Calculated properties

compound	space group	system	functional	remark	highest Γ-point phonon frequency [1/cm]	measured
tetragonal Sr2TiMoO6 (strontium titanium molybdenum oxide)	P4/mmm, no. 123	-	MACE-MPA-0 (machine-learned potential)	without LO-TO splitting	652	-
ordered Mg$_{0.6}$Zn$_{0.4}$O	R$\bar{3}$m, #166	-	SevenNet-l3i5+D3(BJ) (machine-learned potential)	without LO-TO splitting	625	-
ordered Ge$_{0.25}$Si$_{0.75}$	P2/m, #10	under uniaxial strain of -0.5% in the [100] direction	Tersoff (force field)	without LO-TO splitting	531	Ge0.25Si0.75 (diamond-type random alloy, Fd-3m): highest zone-centre phonon = 502 cm⁻¹ (film, 300 K, Raman scattering)
TiSiC$_2$	P3m1, #156	(0001) biaxial strain, ε = +2%	r²SCAN	without LO-TO splitting	828	-
cubic ScN	-	lattice parameters set to HfN values	PBEsol	without LO-TO splitting	293	ScN (Fm-3m): highest zone-centre phonon = 340.7 cm⁻¹ (film, spectroscopic ellipsometry)
Bi7AsTe4	P3m1	-	GFN1-xTB (tight binding)	without LO-TO splitting	185	-
ordered ScSe$_{0.75}$S$_{0.25}$	Pm$\bar{3}$m, #221	-	r²SCAN	without LO-TO splitting	257	-
ZrNbN$_2$ (zirconium niobium nitride)	P$\bar{6}$m2, #187	under uniaxial strain of +3% in the [11$\bar{2}$0] direction	PET-OMat-S (machine-learned potential)	without LO-TO splitting	627	-
ordered CdS$_{0.5}$Se$_{0.5}$	P3m1, #156	+3% (11$\bar{2}$0) biaxial strain, out-of-plane dimension fixed	Stillinger-Weber (force field)	without LO-TO splitting	347	-
RuCo$_2$PtSi$_4$ (ruthenium cobalt platinum silicide)	R$\bar{3}$m, #166	-	SevenNet-0 (machine-learned potential)	doubtful: it relaxed to a cell whose proportions differ from the given one's by over 8%; without LO-TO splitting	304	-
ordered TiPtSi$_{0.5}$Ge$_{0.5}$	P$\bar{4}$m2, #115	-	AM05	without LO-TO splitting	340	-
GaN	R-3m	-	PBEsol	without LO-TO splitting	861	GaN (F-43m): highest zone-centre phonon = 552 cm⁻¹
wurtzite SiGe	P63mc	+3% biaxial strain in the (0001) plane, other dimensions held	LDA	without LO-TO splitting	389	Si0.5Ge0.5 (diamond-type random alloy, Fd-3m): highest zone-centre phonon = 490 cm⁻¹ (film, 300 K, Raman scattering)
ordered Cd$_{0.5}$Zn$_{0.5}$SiO$_3$	R3, #146	-	SevenNet-l3i5 (machine-learned potential)	without LO-TO splitting	746	-
LaSi2TaO8	I-4m2	-	MACE-MPA-0 (machine-learned potential)	without LO-TO splitting	1001	-
NaLaTiO4	I4mm	-	SevenNet-l3i5 (machine-learned potential)	without LO-TO splitting	666	-
awaruite (FeNi$_3$)	-	-	PBEsol	without LO-TO splitting	286	-
ordered In$_{0.5}$Ga$_{0.5}$Se	R3m, #160	2 GPa	SevenNet-0+D3(BJ) (machine-learned potential)	without LO-TO splitting	267	-
zincblende CuCl	F$\bar{4}$3m, #216	under uniaxial strain of -1% in the [001] direction	PBE+D4	without LO-TO splitting	143	unstrained CuCl (F-43m): highest zone-centre phonon = 166 cm⁻¹ (4.2 K, inelastic neutron scattering)
rock-salt TiN	Fm-3m	+3% biaxial strain in the (001) plane, other dimensions held	MEAM (force field)	without LO-TO splitting	564	-
Rb$_2$PdC$_2$ (rubidium palladium carbide)	P$\bar{3}$m1, #164	-	AM05	without LO-TO splitting	1817	highest zone-centre phonon = 1842 cm⁻¹ (powder, Raman)
HfSSe	P2/m, #10	(100) biaxial strain, ε = +0.75%	PET-OMat-S+D3(BJ) (machine-learned potential)	without LO-TO splitting	312	-
Al$_2$BiAs (aluminum bismuth arsenide)	P$\bar{4}$m2, #115	-	PBE	without LO-TO splitting	330	-
PtS$_2$ (platinum sulfide)	P$\bar{3}$m1, #164	-	LDA	without LO-TO splitting	353	PtS2 (P-3m1): highest zone-centre phonon = 343 cm⁻¹ (film, Raman)
ZnO (zinc oxide)	F$\bar{4}$3m, #216	under uniaxial strain of -0.8% in the [111] direction	PBE	without LO-TO splitting	364	ZnO (P63mc): highest zone-centre phonon = 552 cm⁻¹ (the silent B1 mode, at 10 K, by inelastic neutron scattering, on a single crystal)
ordered Ge$_{0.5}$Si$_{0.5}$O$_2$	Cmmm, #65	lattice parameters set to TiSiO$_4$ values	SevenNet-l3i5 (machine-learned potential)	without LO-TO splitting	789	-
CdZnS2	P3m1	-	PBEsol	without LO-TO splitting	325	-
ordered Sc$_{0.5}$Ga$_{0.5}$N	R$\bar{3}$m, #166	(10$\bar{1}$0) biaxial strain, ε = +1%	PBE	without LO-TO splitting	612	-
Na$_2$AuP (sodium gold phosphide)	Cmcm, #63	under uniaxial strain of -0.5% in the [001] direction	PBE	without LO-TO splitting	331	-
BaAl2SnO6	I-42m	-	SevenNet-0 (machine-learned potential)	without LO-TO splitting	662	-
Li$_{12}$Sc$_4$SO$_{11}$	Amm2, #38	-	PET-OMat-S (machine-learned potential)	without LO-TO splitting	671	-
orthorhombic ZnSiN$_2$	Pna2$_1$, #33	under uniaxial strain of +1.5% in the [100] direction	PBEsol	without LO-TO splitting	918	-